Simulation summary

Task: estimate the GGA-PBEsol result for Re3Si4 [I4/mmm] (at a pressure of 16 GPa).
Answer: average volume per atom 12 Å³ per atom

Task: estimate the r2SCAN+SOC result for TaNb2VN4 [Pmm2].
Answer: average volume per atom 10 Å³ per atom

Q: What does rigid-ion Morse (force field) give for Sr3CaO4 [Pm-3m] (-0.5% uniaxial strain along [001])?
A: The average volume per atom is 16 Å³ per atom.

Q: What does r2SCAN+rVV10 give for MoZrS2Te2 [P-6m2]?
A: The average volume per atom is 24 Å³ per atom.

Q: What does SevenNet-0 (machine-learned potential) give for NbAg3S2TeSe [Cm]?
A: The average volume per atom is 30 Å³ per atom.

Task: estimate the r²SCAN result for B4N3As [P3m1].
Answer: average volume per atom 8 Å³ per atom

Q: What does GGA-PBEsol give for CdPb5S6 [P-3m1]?
A: The average volume per atom is 25 Å³ per atom.

Q: What does LDA give for 1T-HfS2 [P-3m1] (+1.5% biaxial strain in the (0001) plane)?
A: The average volume per atom is 21 Å³ per atom.

Q: What does HSE06+D3(BJ) give for Hf3Se4Te2 [C2/m] (-4.5% biaxial strain in the (100) plane)?
A: The average volume per atom is 25 Å³ per atom.

Q: What does HISS give for Ag3AsSe4 [P-43m]?
A: The average volume per atom is 26 Å³ per atom.

Task: estimate the rMS-RPBEl result for Al3InSb2P2 [P3m1].
Answer: average volume per atom 27 Å³ per atom

Task: estimate the PET-OMAD-S (machine-learned potential) result for Al3PSb2 [I-4m2] ((001) biaxial strain, ε = -1.5%).
Answer: average volume per atom 26 Å³ per atom

Q: What does CHGNet 0.3.0+D3(BJ) (machine-learned potential) give for F [P63/m] (at a pressure of 4 GPa) (remark: doubtful: it relaxed to a cell whose proportions differ from the given one's by over 8%)?
A: The average volume per atom is 11 Å³ per atom.

Q: What does optPBE-vdW give for Ga4SbAs3 [Cm]?
A: The average volume per atom is 26 Å³ per atom.

Q: What does r²SCAN give for Ga4Se3S5 [P1] (+1.2% biaxial strain in the (001) plane)?
A: The average volume per atom is 24 Å³ per atom.

Task: estimate the BEEF-vdW result for Sr2AgGa [Amm2] (remark: doubtful: it relaxed to a cell whose proportions differ from the given one's by over 8%).
Answer: average volume per atom 33 Å³ per atom

Task: estimate the r²SCAN result for D03 Fe3Ga [Fm-3m] (remark: doubtful).
Answer: average volume per atom 12 Å³ per atom
As measured, Fe3Ga (Pm-3m) has a volume of 12.45 Å³/atom (diffraction).

Q: What does GGA-PBEsol give for BiScO4 [C2/c]?
A: The average volume per atom is 12 Å³ per atom.

Task: estimate the GGA-PBEsol result for HgNi2FeN [P4/mmm].
Answer: average volume per atom 11 Å³ per atom

Q: What does PET-OMAD-S (machine-learned potential) give for AuLaMgP2 [P3m1]?
A: The average volume per atom is 21 Å³ per atom.

Task: estimate the r²SCAN result for BeCdSi2Bi4 [I-4].
Answer: average volume per atom 30 Å³ per atom

Q: What does PET-MAD-S 1.6 (machine-learned potential) give for Ge2SiC [Pmm2] (remark: doubtful: it relaxed to a cell whose proportions differ from the given one's by over 8%)?
A: The average volume per atom is 16 Å³ per atom.

Task: estimate the r²SCAN result for AlGaN2 [R3m].
Answer: average volume per atom 11 Å³ per atom

Q: What does PET-OMat-S (machine-learned potential) give for Sc2InYB2N6 [Cm]?
A: The average volume per atom is 12 Å³ per atom.